[PBEsol] Cu3Au-type Pt3Sn, +5.4% shear strain between [110] and [001]: density of electronic states g(E) within roughly 0.2 eV on either side of the Fermi level = 0.313 states/eV per atom, Fermi-surface average of vF = 3.010 10⁵ m/s, total energy per atom referenced to zero strain = 11.40 meV per atom, shear stress component = 4.365 GPa
[r²SCAN] Fe5CoNi [Cm], -4.5% biaxial strain in the (100) plane, other dimensions held: density of electronic states g(E) within roughly 0.2 eV on either side of the Fermi level = 0.628 states/eV per atom, spin polarization near the Fermi level = -61.26 %, maximum local spin moment = 2.781 μ_B, total energy per atom referenced to zero strain = 77.65 meV per atom, average in-plane stress (tensile positive) = -26.53 GPa
[PBEsol] VRuCoNi [Pmmm], on the lattice of VRuCoPt: density of electronic states g(E) within roughly 0.2 eV on either side of the Fermi level = 1.014 states/eV per atom, Fermi-surface average of vF = 2.589 10⁵ m/s, spin polarization near the Fermi level = -16.98 %, Voigt–Reuss–Hill shear modulus = 97.16 GPa, Hill Young's modulus EH = 240.6 GPa, maximum local spin moment = 1.131 μ_B
[PBEsol] V2FeCo [P4/mmm]: density of electronic states g(E) within roughly 0.2 eV on either side of the Fermi level = 1.284 states/eV per atom, Fermi-surface average of vF = 2.125 10⁵ m/s, spin polarization near the Fermi level = 57.89 %, maximum local spin moment = 1.129 μ_B, magnetocrystalline anisotropy per atom (positive favours an easy axis over an easy plane) = -0.008 meV per atom, K_MCA (> 0 for an easy axis) = -0.108 MJ/m³
[r²SCAN] Mo2WPd3AlGe2 [Pm]: density of electronic states g(E) within roughly 0.2 eV on either side of the Fermi level = 0.715 states/eV per atom
[PBEsol] In3AlNAs3 [P3m1], on the lattice of Ga3AlNAs3: density of electronic states g(E) within roughly 0.2 eV on either side of the Fermi level = 0.085 states/eV per atom
[OFR2] CsCl-type RhIn, +0.5% biaxial strain in the (110) plane: density of electronic states g(E) within roughly 0.2 eV on either side of the Fermi level = 0.602 states/eV per atom, Fermi-surface average of vF = 3.802 10⁵ m/s, total energy per atom referenced to zero strain = 0.441 meV per atom, average in-plane stress (tensile positive) = 1.087 GPa
[PBEsol] Ti3Pt [Cmcm], on the lattice of Hf3Pt: density of electronic states g(E) within roughly 0.2 eV on either side of the Fermi level = 1.585 states/eV per atom, Voigt–Reuss–Hill shear modulus = 24.48 GPa, Hill Young's modulus EH = 62.52 GPa, ν_VRH = 0.277, longitudinal sound speed in the polycrystalline material = 3.363 km s⁻¹, transverse elastic wave velocity in the polycrystal = 1.868 km s⁻¹
[WC] NiCu6 [R-3]: density of electronic states g(E) within roughly 0.2 eV on either side of the Fermi level = 0.380 states/eV per atom
[PBEsol] Co3Ni4Pd [P2/m]: density of electronic states g(E) within roughly 0.2 eV on either side of the Fermi level = 1.064 states/eV per atom, spin polarization near the Fermi level = -73.15 %, maximum local spin moment = 1.762 μ_B
[OFR2] Y2Pt4MgGa [P-3m1]: density of electronic states g(E) within roughly 0.2 eV on either side of the Fermi level = 0.425 states/eV per atom
[PBEsol+SOC] Ti2VAu [P42/mmc]: density of electronic states g(E) within roughly 0.2 eV on either side of the Fermi level = 0.835 states/eV per atom
[LDA] BaMoCl6 [R-3]: density of electronic states g(E) within roughly 0.2 eV on either side of the Fermi level = 0.730 states/eV per atom, spin polarization near the Fermi level = 100 %, maximum local spin moment = 1.507 μ_B
[HISS] Ta5WMo4 [P4/mmm]: density of electronic states g(E) within roughly 0.2 eV on either side of the Fermi level = 0.658 states/eV per atom
[PBEsol] Np [P4/nmm], +1.2% biaxial strain in the (001) plane: density of electronic states g(E) within roughly 0.2 eV on either side of the Fermi level = 2.273 states/eV per atom, Fermi-surface average of vF = 2.031 10⁵ m/s, average in-plane stress (tensile positive) = 5.591 GPa
[PBEsol] HfAu4Ag [C2/m]: density of electronic states g(E) within roughly 0.2 eV on either side of the Fermi level = 0.428 states/eV per atom
[r²SCAN-L] Ca5Mg4Al [P4/mmm]: density of electronic states g(E) within roughly 0.2 eV on either side of the Fermi level = 0.731 states/eV per atom
[PBEsol] Ir2PtCu [P4/mmm]: density of electronic states g(E) within roughly 0.2 eV on either side of the Fermi level = 1.094 states/eV per atom, Fermi-surface average of vF = 3.842 10⁵ m/s, Voigt–Reuss–Hill shear modulus = 123.4 GPa, Hill Young's modulus EH = 324.4 GPa, second-order elastic constant C11 = 476.5 GPa, second-order elastic constant C12 = 187.8 GPa
[r²SCAN+rVV10] YTi2Ir2 [I4/mmm]: density of electronic states g(E) within roughly 0.2 eV on either side of the Fermi level = 0.913 states/eV per atom
[r²SCAN+rVV10] Mn3CdO4 [Pmmm] (remark: not the ground state): density of electronic states g(E) within roughly 0.2 eV on either side of the Fermi level = 0.139 states/eV per atom, spin polarization near the Fermi level = 99.98 %, maximum local spin moment = 4.558 μ_B
[HSEsol] NbS [P-6m2], +2% biaxial strain in the (10-10) plane: density of electronic states g(E) within roughly 0.2 eV on either side of the Fermi level = 0.509 states/eV per atom, Fermi-surface average of vF = 6.952 10⁵ m/s, total energy per atom referenced to zero strain = 14.84 meV per atom, average in-plane stress (tensile positive) = 7.854 GPa
[WC] VFeCoGa [F-43m], +0.8% uniaxial strain along [001]: density of electronic states g(E) within roughly 0.2 eV on either side of the Fermi level = 0.803 states/eV per atom, Fermi-surface average of vF = 1.478 10⁵ m/s, spin polarization near the Fermi level = 82.83 %, maximum local spin moment = 0.554 μ_B
[BLYP] AlB2-type TiB2 [P6/mmm], +3.6% uniaxial strain along [11-20], other dimensions held: density of electronic states g(E) within roughly 0.2 eV on either side of the Fermi level = 0.154 states/eV per atom, Fermi-surface average of vF = 4.121 10⁵ m/s, total energy per atom referenced to zero strain = 19.75 meV per atom, longitudinal stress in uniaxial tension (+) or compression (−) = 19.45 GPa
[PBEsol] D1a WNi4: density of electronic states g(E) within roughly 0.2 eV on either side of the Fermi level = 0.929 states/eV per atom, Voigt–Reuss–Hill shear modulus = 109.2 GPa, Hill Young's modulus EH = 288.0 GPa, second-order elastic constant C11 = 375.9 GPa, second-order elastic constant C12 = 195.5 GPa, second-order elastic constant C13 = 223.3 GPa; vs measured: WNi4 (alloy, Fm-3m): Young's modulus = 253 GPa (film, nanoindentation)
[optPBE-vdW] Sr2HfTiSe6 [P4mm]: density of electronic states g(E) within roughly 0.2 eV on either side of the Fermi level = 0.176 states/eV per atom
[LDA] HfVS3Se [Pm]: density of electronic states g(E) within roughly 0.2 eV on either side of the Fermi level = 0.549 states/eV per atom, spin polarization near the Fermi level = 78.88 %, maximum local spin moment = 0.967 μ_B
[PBEsol] Ti2NbCrC3 [Cm], on the lattice of Ti2TaNbC3: density of electronic states g(E) within roughly 0.2 eV on either side of the Fermi level = 0.478 states/eV per atom, spin polarization near the Fermi level = 5.31 %, maximum local spin moment = 0.993 μ_B
[WC] Zr2TiCu3 [P4/mmm]: density of electronic states g(E) within roughly 0.2 eV on either side of the Fermi level = 1.326 states/eV per atom, spin polarization near the Fermi level = 0.24 %, maximum local spin moment = 0.377 μ_B
[r²SCAN] Ru2Hf2C3 [C2/m], +0.75% uniaxial strain along [001]: density of electronic states g(E) within roughly 0.2 eV on either side of the Fermi level = 0.501 states/eV per atom, total energy per atom referenced to zero strain = 0.649 meV per atom, longitudinal stress in uniaxial tension (+) or compression (−) = 2.164 GPa
[LDA] HfTa2S2Se4 [P3m1], +4.5% biaxial strain in the (0001) plane, other dimensions held: density of electronic states g(E) within roughly 0.2 eV on either side of the Fermi level = 0.746 states/eV per atom
[MS-PBEl] Mn4Co2GaSi [P-4m2], +2.4% biaxial strain in the (001) plane (remark: doubtful): density of electronic states g(E) within roughly 0.2 eV on either side of the Fermi level = 0.334 states/eV per atom, spin polarization near the Fermi level = 99.85 %, maximum local spin moment = 2.967 μ_B
[HSE06] Ti5Mg3 [Cmmm]: density of electronic states g(E) within roughly 0.2 eV on either side of the Fermi level = 0.923 states/eV per atom